Computed values

| compound | space group | case | theory | result | lab value |
|---|---|---|---|---|---|
| BiMo2O7(O3) | P21/m | - | r2SCAN+rVV10 | formation energy -1.48 eV atom⁻¹ | - |
| tetragonal Zn₂OS | I4̄2d, No. 122 | - | DFT (r2SCAN) | average volume per atom 15.2 Å³ per atom | - |
| cubic Pd₃In₇ | Im3̄m, No. 229 | - | DFT (r2SCAN) | shear modulus μ 43 GPa; E 111 GPa | - |
| cubic Gd₃InO₆ | Ia3̄, No. 206 | - | hybrid DFT (HSE06) | net magnetic moment μ 0.00 μB/atom | - |
| monoclinic CoNb₂(P₂O₇)₃ | P2₁/c, No. 14 | - | r2SCAN+U | theoretical minimum direct energy gap 1.77 eV | - |
| Mn5C2 | C2/c | - | DFT (r2SCAN) | shear modulus μ 80 GPa; E 201 GPa | - |
| trigonal tungsten hemicarbide (213̄1) surface | P3̄1m, No. 162 | - | DFT (r2SCAN) | specific surface energy 2.97 J/m2 | - |
| monoclinic perfluoromethane (312̄) surface | C2/c, No. 15 | - | r2SCAN+D4 | specific surface energy 0.07 J/m2 | - |
| monoclinic ordered Cs₀.₅Na₀.₅B₅O₉H₂ | Pc, No. 7 | - | DFT (r2SCAN) | density 2.50 g cm⁻³; energy above the lowest-energy combination of other phases -6 meV atom⁻¹; atomisation energy per atom 5.98 eV atom⁻¹ | - |
| cubic Sr₆HfO₈ | Fm3̄m, No. 225 | - | evGW0 from r2SCAN | minimum direct band gap (evGW0) 6.10 eV | - |
| pyrite-type NiAs2 | Pa-3 | (111) surface, no spin | DFT (r2SCAN) | electron work function 4.85 eV | - |
| cubic BaSrCaMoO₆ | F4̄3m, No. 216 | - | DFT (r2SCAN) | formation energy -2.92 eV atom⁻¹ | - |
| cubic VCo (211) surface | Pm3̄m, No. 221 | - | DFT (r2SCAN) | electron work function 4.05 eV | - |
| hexagonal TmMgGa | P6̄2m, No. 189 | - | DFT (r2SCAN) | average volume per atom 21.6 Å³ per atom | volume 21.75 Å³/atom (diffraction) |
| cubic SrMn₇O₁₂ | - | - | DFT (r2SCAN) | formation energy -2.23 eV atom⁻¹ | - |
| tetragonal ordered CaTe₀.₂S₀.₈ | I4/mmm, No. 139 | - | DFT (r2SCAN) | average volume per atom 25.1 Å³ per atom | - |